Simulation summary

formula; space group; system; lab value; functional; result
silver sulphide (Ag2S); #63; -; Ag2S (P21/c): volume = 18.93 Å³/atom (diffraction); SevenNet-l3i5 (machine-learned potential); volume per atom 22.4 A^3/atom
Li3Fe3NiO8; R-3m; -; -; r2SCAN; volume per atom 9.4 A^3/atom
hcp elemental silver; -; (0001) in-plane biaxial strain of -1.5%; unstrained Ag (P63/mmc): volume = 17.81 Å³/atom (diffraction); SCC-DFTB (tight binding); volume per atom 19.0 A^3/atom
Ga5Al3N8; #8; ε_[001] = -1%, uniaxial; -; PBEsol; "mh* (harmonic average over directions) 0.529 m0; strain energy Es 0.891 meV per atom; σ_uniaxial (tensile > 0) -2.513 GPa"